DFT results

formula  space group  case  method  remark  volume [Å^3/atom]  lab value
WS2 (tungsten sulfide)  P63/mmc, #194  -  MACE-MPA-0+D3(BJ) (machine-learned potential)  -  17.9  volume = 17.68 Å³/atom (diffraction)
ordered GeS0.5Se0.5  Cm, #8  -  PET-MAD-S 1.6 (machine-learned potential)  doubtful: it relaxed to a cell whose proportions differ from the given one's by over 8%  22.5  -
ordered W0.5Mo0.5Se2  P-6m2, #187  -  PET-OMat-S+D3(BJ) (machine-learned potential)  -  19.9  -
HfNbVTiSi8  Amm2, #38  (2+2) SL  SevenNet-l3i5 (machine-learned potential)  -  14.8  -
hcp Ir  P63/mmc  -  PET-OMAD-S (machine-learned potential)  -  14.0  Ir (Fm-3m): volume = 14.15 Å³/atom (diffraction)
Mn2Co2SbAs  P-4m2  2 + 2 superlattice  DFT-PBE  -  15.3  -
ScAlB2N4  P3m1  2 + 2 superlattice  DFT-PBEsol  -  9.0  -
CsRbSnCl6  R-3m  2 + 2 superlattice  DFT-PBE  -  33.1  -
NbP (niobium phosphide)  I41md, #109  -  DFT-PBEsol  -  15.5  -
LaYSc2O6  P-3m1  1 + 1 superlattice  DFT-PBE  -  14.5  -
HfTiSi2O8  Cmmm, #65  (1+1) SL  DFT-PBE  -  10.0  -
HfZrSe2Te2  C2/m, #12  (2+2) SL  PBE+D3(BJ)  -  26.7  -
Pb2TeSe  P4/nmm  -  DFT-PBEsol  -  31.0  -
WMoSe2S2  P3m1  4 + 4 superlattice  GFN1-xTB (tight binding)  -  18.2  -
cubic perovskite CsPbF3  -  -  DFT-PBE  -  23.5  volume = 22.12 Å³/atom (diffraction)
3R-ScAgO2  -  -  SevenNet-0 (machine-learned potential)  -  14.2  -